DFT results

Task: estimate the MACE-MPA-0 (machine-learned potential) result for cesium sodium arsenide (CsNa₂As) (Fm3̄m).
Answer: volume 29 Å3/atom

Task: estimate the r²SCAN+SOC result for intermetallic ScPtCuZn (F4̄3m).
Answer: volume 15 Å3/atom

Q: What does PBEsol give for ScRh4Ga3 (R-3m)?
A: The volume is 14 Å3/atom.

Q: What does r²SCAN+rVV10 give for Ga₂B₄N₅P (P3m1)?
A: The volume is 10 Å3/atom.

Q: What does SevenNet-0 (machine-learned potential) give for intermetallic MnGa₄ (Im3̄m) (remark: not the ground state)?
A: The volume is 18 Å3/atom.

Q: What does PBEsol give for intermetallic Hf₅AlRh₄ (P4/mmm) (at a pressure of 6 GPa)?
A: The volume is 17 Å3/atom.

Q: What does r²SCAN give for intermetallic Ta₂IrCo₃Ni₂ (Cmmm)?
A: The volume is 12 Å3/atom.

Task: estimate the PET-OMat-S (machine-learned potential) result for Pt5NiPd4 (P4/mmm).
Answer: volume 15 Å3/atom

Task: estimate the MACE-MPA-0 (machine-learned potential) result for chromium aluminum oxide (Cr₆Al₂O) (P3̄m1) (remark: doubtful: it relaxed to a cell whose proportions differ from the given one's by over 8%).
Answer: volume 17 Å3/atom

Task: estimate the r²SCAN+SOC result for strontium platinum zinc antimonide (Sr₂Pt₃ZnSb₄) (P4̄m2).
Answer: volume 24 Å3/atom

Q: What does MACE-MPA-0 (machine-learned potential) give for tin tungsten oxide (SnWO₅) (C2) (uniaxial strain ε = +3% along [010])?
A: The volume is 13 Å3/atom.

Q: What does r²SCAN give for lanthanum cobalt arsenide (LaCoAs) (I4₁md) (remark: doubtful: a missing or small moment may come from starting with too little spin, or none)?
A: The volume is 20 Å3/atom.

Q: What does PET-OMAD-S (machine-learned potential) give for Tl2GeI4 (I4/mmm)?
A: The volume is 39 Å3/atom.

Task: estimate the PET-MAD-S 1.6 (machine-learned potential) result for Zn₂Cd₂Se₃Te (C2) (under biaxial strain of +0.5% in the (001) plane).
Answer: volume 27 Å3/atom

Q: What does PET-OMat-S (machine-learned potential) give for Cu₄Ge₂TeSSe₄ (Cm) (under biaxial strain of -1% in the (010) plane)?
A: The volume is 22 Å3/atom.

Task: estimate the SevenNet-l3i5 (machine-learned potential) result for niobium vanadium indium carbide (NbVInC) (P3̄m1).
Answer: volume 15 Å3/atom

Q: What does PET-OMat-S (machine-learned potential) give for TiVCu (Cmmm)?
A: The volume is 14 Å3/atom.

Task: estimate the MACE-MPA-0 (machine-learned potential) result for magnesium zirconium nitride (MgZr₃N) (Pm3̄m).
Answer: volume 19 Å3/atom

Task: estimate the SevenNet-l3i5+D3(BJ) (machine-learned potential) result for Hf2TeSH2Br2 (Pm).
Answer: volume 19 Å3/atom

Q: What does HSE06 give for Na3BiAs6Se12 (P-3)?
A: The volume is 29 Å3/atom.

Task: estimate the r²SCAN result for La3Rh2InGa2 (Amm2).
Answer: volume 24 Å3/atom

Q: What does rVV10 give for C₄H₄GaI₃N₂ (P1̄) (under biaxial strain of -0.8% in the (001) plane)?
A: The volume is 19 Å3/atom.
Experiment gives unstrained C4H4GaI3N2 (P-1) a volume of 19.56 Å³/atom (123 K, diffraction).

Q: What does PBEsol give for magnesium lanthanum lutetium oxide (Mg₂La₃LuO₈) (Amm2)?
A: The volume is 13 Å3/atom.

Task: estimate the r²SCAN result for MoGa (Pm-3m).
Answer: volume 15 Å3/atom

Q: What does r²SCAN give for cobalt platinum nickel silicide (CoPtNi₂Si₅) (Imm2)?
A: The volume is 13 Å3/atom.

Q: What does r²SCAN+D4 give for C₂₄H₁₂B₂N₄S₄ (P1̄) (at a pressure of 1.5 GPa)?
A: The volume is 11 Å3/atom.
When C24H12B2N4S4 (P-1) at ambient pressure is measured, the volume is 12.65 Å³/atom (173 K, diffraction).

Task: estimate the SevenNet-l3i5 (machine-learned potential) result for Ca3ZrTi2O9 (P-3m1).
Answer: volume 13 Å3/atom

Task: estimate the PET-MAD-S 1.6 (machine-learned potential) result for intermetallic Y₄PtGa₃ (Imm2).
Answer: volume 23 Å3/atom

Q: What does LDA give for Ga₃AlP₂As₂ (Cm)?
A: The volume is 21 Å3/atom.

Task: estimate the PBEsol result for silver manganese tungsten oxide (Ag₂MnWO₆) (R3).
Answer: volume 12 Å3/atom

Q: What does r²SCAN give for Al₂Ga₅As₃Sb₄ (R3m)?
A: The volume is 26 Å3/atom.

Task: estimate the PBEsol result for intermetallic NbW₂Co₄ (I4mm).
Answer: volume 13 Å3/atom